Calculated properties

Bi2GeO5 (Cmc21), +3% biaxial strain in the (001) plane
functional: PBEsol
V/N: 15 Å3/atom
lab value: unstrained Bi2GeO5 (Cmc21): volume 14.46 Å³/atom (diffraction)

Zn2MnWO6 (P21/c)
functional: PBEsol+U
magnetic moment per atom: 0.5 μB/atom

GeO2 (#87)
functional: HSE06
calculated band gap: 4.9 eV
lab value: GeO2 (rutile, P42/mnm): band gap 4.68 eV

NaClF (#139), biaxial ε∥ = -1.6%, (110) plane
functional: r2SCAN
CBM effective mass: 1.07 mₑ

ZrOs2Sn intermetallic (#225)
functional: r2SCAN+SOC
CBM effective mass: 0.87 mₑ

Sr3GeO (#62), biaxial ε∥ = +0.75%, (001) plane
functional: HSE06
calculated band gap: 0.9 eV

brannerite-type ZnV2O6 (C2/m), +3% biaxial strain in the (010) plane
functional: GLLB-SC
calculated smallest valence-to-conduction band gap at the same k-point: 3.816 eV
lab value: unstrained ZnV2O6 (C2/m): smallest direct gap 2.6 eV (powder, diffuse reflectance)

Hf2Pb (I4/mcm)
functional: PET-OMAD-S (machine-learned potential)
V/N: 23 Å3/atom

sodium barium cobalt hydride NaBaCoH6 (#216), strained +2.25% in shear between [110] and [001]
functional: PBEsol
total energy per atom referenced to zero strain: 0.258 meV/atom
σ_shear: 0.311 GPa

PdSnTeSe3 (P21), -2% uniaxial strain along [010]
functional: HSE06
calculated smallest valence-to-conduction band gap at the same k-point: 0.883 eV

ordered Ge0.75Sn0.25 (#225)
functional: PBEsol
V/N: 20 Å3/atom

strontium lanthanum copper germanide SrLaCu2Ge12 (#139), biaxial ε∥ = -0.5%, (100) plane
functional: r2SCAN
V/N: 20 Å3/atom